Calculations on ZrTiN2O(010) (Cc) (t_film = 8.1 Å) with GGA-PBE yield a surface energy σ of 1.18 J/m2. With GGA-PBEsol, we obtain for a thin (10-10)-oriented layer of Mg2ZnO3 (≈10-Å-thick layer, film plane {211} in the underlying cubic frame, outermost Mg exchanged for Ca) an avg. NN distance rNN of 2.056 Å, an out-of-plane distance between the outermost atoms of 9.588 Å and a shortest interatomic distance between a substituted site and the remainder of the film of 2.123 Å. With PBE+D3(BJ), we obtain for a 2D slab of WReSe4 (Cm) (2 monolayers) an energy of cleavage of 0.61 J/m2. Calculations on 3C-SiC with HSE06@PBE yield a computed bandgap energy of 2.26 eV. Experimentally, SiC (F-43m) has a band gap of 2.4 eV (3C, indirect). With revPBE, we obtain for fcc Ni a D(E) averaged from about 0.4 eV below to about 0.4 eV above EF of 1.486 states/eV per atom, a spin polarisation near the Fermi level of -66.95 % and a largest local magnetic moment (spin contribution) of 0.659 μB. When it is measured, the ordered moment is 0.6 μB (for Ni, reduced to saturation at 0 K). Calculations on a neutral vacant Ir site (VIr) in Al2Ir (P4/mmm) (24-atom host supercell, Ir-rich regime) with PW91 (remark: doubtful: it includes the strain energy of another functional's geometry) yield a ΔEf of 2.50 eV. With SevenNet-0 (machine-learned potential), we obtain for ordered Cs0.5Rb0.5O(100) (Imm2) (t_film = 4.2 Å) a surface energy σ of 0.22 J/m2. Calculations on the (11-20) surface of PdTeSe (P3m1) (9.8 Å film) with GGA-PBEsol yield a surface energy σ of 0.76 J/m2. With rVV10, we obtain for Co2Cu2Al(110) (Imm2) (t_film = 6.2 Å) a net magnetization of 0.54 μB per atom. With GGA-PBE, we obtain for CeHfO4 (P4/mmm) (remark: doubtful: the cell and its end members may not have kept one structure) a mixing enthalpy with respect to Fm-3m CeO2 and Fm-3m HfO2 of 66.81 meV per atom. With r2SCAN+D3(BJ), we obtain for 2H beta-GaSe (remark: doubtful) a me* of 0.14 m0. Experiment gives it an electron mass of 1.6 m_e (hexagonal, along c). Calculations on a thin (110)-oriented layer of NaCl (around 8 Å in thickness) with GGA-PBE yield an a-axis lattice constant of 4.020 Å, a lattice parameter b of 5.684 Å, an avg. NN distance rNN of 2.727 Å and an out-of-plane distance between the outermost atoms of 6.082 Å.